r2SCAN gives Y2Ge3N4 (I4/mmm) a calculated VBM–CBM gap of 0.00 eV.

r2SCAN gives CaCoCuTiV (P3̄m1, #164) an enthalpy of formation of -0.17 eV/atom.

r2SCAN+rVV10 predicts that As₃Cr₂Y (R3̄c, #167) (remark: the magnetic order is undecided) has a net magnetization of 1.02 Bohr magnetons per atom.

r2SCANh predicts that α-indium sesquiselenide (P6₃mc, #186) has a calculated smallest valence-to-conduction band separation at the same k-point of 1.60 eV, a calculated band gap with SOC of 1.46 eV, a mass density of 5.50 g/cm3 and an energy relative to the most stable decomposition products of 6 meV atom⁻¹. Measurements on In2Se3 (alpha, 3R rhombohedral, R3m) find a band gap of 1.42 eV (single crystal, UV-vis absorption). Measurements on In2Se3 (orthorhombic) find a density of 5.67 g/cm³. Measurements on In2Se3 (phase not stated) find a smallest direct gap of 1.42 eV (direct).

r2SCAN predicts that B₆Co₃Ni₂₀ (Fm3̄m, #225) has a largest atom-resolved magnetic moment of 2.23 μ_B, a net magnetization of 0.00 T, an absolute DOS spin polarization at EF of 0.00 % and an energy by which FM order is favored over the best competing order of -58 meV per magnetic atom.

HSE06, on the structure from r2SCAN+U gives GeVO4 (Cmmm) an ion-clamped dielectric constant of 5.46.

r2SCAN predicts that Al₂Mn₅Si₃ (P2₁, #4) has an enthalpy of formation of -0.27 eV/atom.

r2SCAN predicts that the (011) surface of TmB12C2 (Imma) has a specific surface energy of 2.32 J/m².

r2SCAN+rVV10 gives As₂Cu₄P₂Ti (P3m1, #156) an average volume per atom of 15.7 A^3/atom.

r2SCAN predicts that AlCuO₄Sc (P2/c, #13) has a largest atom-resolved magnetic moment of 0.67 μ_B, a net magnetization of 0.00 T and an energy by which FM order is favored over the best competing order of -3.1 meV per magnetic atom.

r2SCAN gives Ca₂Fe₂N₅Ta (Pnnm, #58) an average volume per atom of 12.8 A^3/atom.

r2SCAN gives Cr₃Ir₄MoO₂₀ (P1, #1) an energy relative to the most stable decomposition products of 104 meV atom⁻¹ and a Fermi-level density of states of 0.22 per eV per atom.